First-principles data

Sr-åkermanite (Sr₂MgSi₂O₇) (P4̄2₁m); r2SCAN; density 3.676 g/cm³; mean distance to the nearest neighbour 1.806 Å; lattice constant a 8.016 Å; lattice constant c 5.169 Å; mean distance from the Si site to its 4 nearest neighbours 1.633 Å; vs observed: a = 8.011, c = 5.164 Å (295 K, powder XRD)